{"formula": "GaN (gallium nitride)", "case": "uniaxial [1-100] strain of -2.4%", "xc": "optB88-vdW", "volume [Å³/atom]": 11.7, "experiment": "unstrained GaN (P63mc): volume = 11.52 Å³/atom (diffraction)"}
{"formula": "intermetallic Ta2W2Mo", "sg": "I4mm", "case": "(001) in-plane biaxial strain of +1%", "xc": "EAM (force field)", "volume [Å³/atom]": 16.7}
{"formula": "Co3NiGe4 (cobalt nickel germanide)", "sg": "R3", "case": "(0001) in-plane biaxial strain of +1.6%", "xc": "BLYP", "volume [Å³/atom]": 14.4}
{"formula": "Ti2Sn3S10", "sg": "C2/m", "case": "+2.25% uniaxial strain along [010]", "xc": "PBE+D3(BJ)", "volume [Å³/atom]": 21.2}
{"formula": "PbSi4C3Ge2", "sg": "R3m", "case": "8 GPa", "xc": "PET-OMat-S (machine-learned potential)", "volume [Å³/atom]": 15.1}
{"formula": "TiVSi4 (titanium vanadium silicide)", "sg": "P21/m", "xc": "PBEsol", "volume [Å³/atom]": 13.3}
{"formula": "GaAlO3 (gallium aluminum oxide)", "sg": "Pmn21", "case": "(001) in-plane biaxial strain of +0.5%", "xc": "PBE", "volume [Å³/atom]": 14.0}
{"formula": "intermetallic TiRh", "sg": "R-3m", "xc": "PET-OMAD-S (machine-learned potential)", "volume [Å³/atom]": 14.7, "experiment": "TiRh (P4/mmm): volume = 14.95 Å³/atom (diffraction)"}
{"formula": "Ti2N2O", "sg": "Cmc21", "xc": "PET-OMat-S (machine-learned potential)", "volume [Å³/atom]": 16.6}
{"formula": "ordered PtGe0.5Si0.5", "sg": "Pmn21", "xc": "SevenNet-l3i5 (machine-learned potential)", "volume [Å³/atom]": 16.2}
{"formula": "Be3ZnO4", "sg": "I-42m", "xc": "PBE", "volume [Å³/atom]": 8.2}
{"formula": "Pb2ZrHfO6 (lead zirconium hafnium oxide)", "sg": "Pmm2", "xc": "PBE", "volume [Å³/atom]": 14.8}
{"formula": "SrAl2Si2", "sg": "P-3m1", "xc": "PBEsol", "volume [Å³/atom]": 22.2}
{"formula": "intermetallic YFeCu", "sg": "Imma", "case": "(001) in-plane biaxial strain of +1%", "xc": "CHGNet 0.3.0 (machine-learned potential)", "volume [Å³/atom]": 16.6}
{"formula": "ScInAl2N4 (scandium indium aluminum nitride)", "sg": "Pm", "case": "uniaxial [010] strain of +2.4%", "xc": "PET-OMat-S (machine-learned potential)", "volume [Å³/atom]": 12.8}
{"formula": "PdRuNi2Ge2Si2", "sg": "Pm", "case": "20 GPa", "xc": "PET-OMat-S (machine-learned potential)", "volume [Å³/atom]": 12.6}
{"formula": "intermetallic Ti2WAl5", "sg": "Pmm2", "case": "(001) in-plane biaxial strain of +2%", "xc": "PBEsol", "volume [Å³/atom]": 15.7}
{"formula": "ScBi2S4I", "sg": "P4/mmm", "xc": "PET-MAD-S 1.6 (machine-learned potential)", "volume [Å³/atom]": 33.3}
{"formula": "In2NiSn", "sg": "Fm-3m", "xc": "MS2", "volume [Å³/atom]": 20.6}
{"formula": "anatase-type SnO2", "sg": "I41/amd", "case": "+2.4% biaxial strain in the (001) plane", "xc": "revPBE+D3(BJ)", "volume [Å³/atom]": 14.3, "experiment": "unstrained SnO2 (P42/mnm): volume = 11.92 Å³/atom (diffraction)"}
{"formula": "ordered Hf0.5Zr0.5O2", "sg": "P-4m2", "case": "uniaxial [110] strain of +3%", "xc": "vdW-DF2", "volume [Å³/atom]": 12.4}
{"formula": "ordered Ta0.25Nb0.75Co2", "sg": "R3m", "case": "uniaxial [0001] strain of +0.8%", "xc": "SevenNet-l3i5 (machine-learned potential)", "volume [Å³/atom]": 12.8}
{"formula": "Cu3NbSe3S", "sg": "R3m", "xc": "r²SCAN", "volume [Å³/atom]": 22.2}
{"formula": "BaSrHf2O6", "sg": "P4/mmm", "case": "-1.6% biaxial strain in the (110) plane", "xc": "PBEsol", "volume [Å³/atom]": 13.7}
{"formula": "Fe (iron)", "sg": "I4/mmm", "xc": "LDA", "remark": "doubtful", "volume [Å³/atom]": 9.6, "experiment": "Fe (Im-3m): volume = 11.84 Å³/atom (diffraction)"}
{"formula": "InGaP2", "sg": "P3m1", "xc": "PET-OMat-S (machine-learned potential)", "volume [Å³/atom]": 23.6}
{"formula": "TiWC (titanium tungsten carbide)", "sg": "P3m1", "case": "5 GPa", "xc": "r²SCAN", "volume [Å³/atom]": 12.3}
{"formula": "intermetallic LaY", "sg": "P-6m2", "case": "(0001) in-plane biaxial strain of +2.4%", "xc": "PBE", "volume [Å³/atom]": 36.4}
{"formula": "4H-silicon carbide", "case": "P63mc symmetry prior to optimization", "xc": "WC", "volume [Å³/atom]": 10.4, "experiment": "SiC (R3m): volume = 10.33 Å³/atom (diffraction)"}
{"formula": "ZnSn5O6 (zinc tin oxide)", "sg": "P4mm", "xc": "r²SCAN+D3(BJ)", "volume [Å³/atom]": 17.1}
{"formula": "YScAlN3 (yttrium scandium aluminum nitride)", "sg": "Cm", "xc": "PET-OMat-S (machine-learned potential)", "volume [Å³/atom]": 11.8}
{"formula": "Li2TaNbO6 (lithium tantalum niobium oxide)", "sg": "C2/c", "xc": "MACE-MPA-0 (machine-learned potential)", "volume [Å³/atom]": 12.7}